revPBE+D3 gives Cs$_{2}$HgCl$_{4}$ (space group Pnma) an a of 10.103 angstrom, a b-axis length of 7.668 angstrom and a unit cell dimension c of 13.545 angstrom. When it is measured, a = 9.82, b = 7.607, c = 13.422 Å (orthorhombic, 300 K, powder XRD, on the paper's own axes).
DFT (LDA) predicts that ferroelectric LiTaO3 (space group R3c) has an a of 5.073 angstrom and a unit cell dimension c of 13.660 angstrom. In the lab, it shows a = 5.15, c = 13.756 Å (298 K, powder XRD).
DFT-r2SCAN predicts that rocksalt CoO has an a of 4.232 angstrom. Experiment gives CoO (Fm-3m) a = 4.27 Å (fcc lattice).
optB86b-vdW gives rock-salt BaSe (space group Fm-3m) an a of 6.591 angstrom. In the lab, BaSe (Fm-3m) shows a = 6.59 Å (powder, X-ray diffraction).
r2SCAN+D4 predicts that α-Cr has an a of 2.948 angstrom. Experiment gives Cr (Im-3m) a = 2.885 Å (293 K, X-ray diffraction).
r2SCAN+rVV10 gives Lu5Si3 (space group P63/mcm) an a of 8.164 angstrom and a unit cell dimension c of 6.097 angstrom. When it is measured, a = 8.21 Å.
r2SCANh predicts that Sr(OH)$_{2}$ (space group Pnma) has an a of 9.825 angstrom, a b-axis length of 3.910 angstrom and a unit cell dimension c of 6.035 angstrom.
r2SCANh gives Na3Si17 (space group Fd-3m) an a of 14.683 angstrom. In experiments on it, a = 14.712 Å (clathrate-II, 300 K, synchrotron powder XRD).
HSE06+D3 gives chalcopyrite MgSiP2 (space group I-42d) an a of 5.666 angstrom and a unit cell dimension c of 9.989 angstrom. As measured, it has a = 5.718 Å (chalcopyrite, 298 K).
DFT-PBEsol predicts that La$_{5}$Si$_{3}$ (space group I4/mcm) has an a of 7.921 angstrom and a unit cell dimension c of 13.562 angstrom. In the lab, it shows a = 7.95, c = 14.04 Å (Cr5B3 type).
DFT-PBEsol gives KBaB$_{5}$O$_{9}$ (space group P2$_{1}$/c) an a of 6.677 angstrom, a b-axis length of 14.488 angstrom and an angle β between lattice vectors a and c of 104.62 deg.
BLYP predicts that GdFe3(BO3)4 (space group R32) has an a of 9.703 angstrom and a unit cell dimension c of 7.800 angstrom. As measured, it has a = 9.52, c = 7.544 Å (297 K, diffraction).